DFT results

As measured, unstrained CuAlO2 (R-3m) has a volume of 10.04 Å³/atom (diffraction). HSE predicts that delafossite CuAlO2 (R-3m) (+1% uniaxial strain along [1-100]) has an atomic volume of 10.0 A^3/atom.

r²SCAN gives UPtP2 (P4/nmm) a total magnetic moment per atom of 0.41 μ_B/atom.

r²SCAN gives Ti2V2C3 (C2/m) an atomic volume of 10.8 A^3/atom.

HSE06+D3 predicts that CH4 (I-43m) (at 1 GPa) (remark: doubtful: two programs disagree under rVV10) has a frequency of the lowest Γ-point optical mode (negative values denote imaginary frequencies) of 200.0 cm^-1.